Calculations on ordered Pb₄CdS₂.₅Te₂.₅ (space group No. 8) (uniaxially strained by -1% along [100]) with HSE06@PBE yield a theoretical direct band gap of 1.354 eV.
Calculations on Pb₃SSeTe (space group No. 156) with LDA yield a theoretical direct band gap of 0.240 eV.
Calculations on Ba (space group No. 229) with r²SCAN yield a volume per atom of 65.6 A^3/atom. In experiments on it, the volume is 62.50 Å³/atom (5 K, diffraction).
With PET-OMAD-S (machine-learned potential), we obtain for LuNi2 Laves phase (space group Fd-3m) (+1.6% uniaxial strain along [001], other dimensions held) an elastic strain energy of 2.097 meV per atom and a uniaxial normal stress (compression negative) of 2.909 GPa.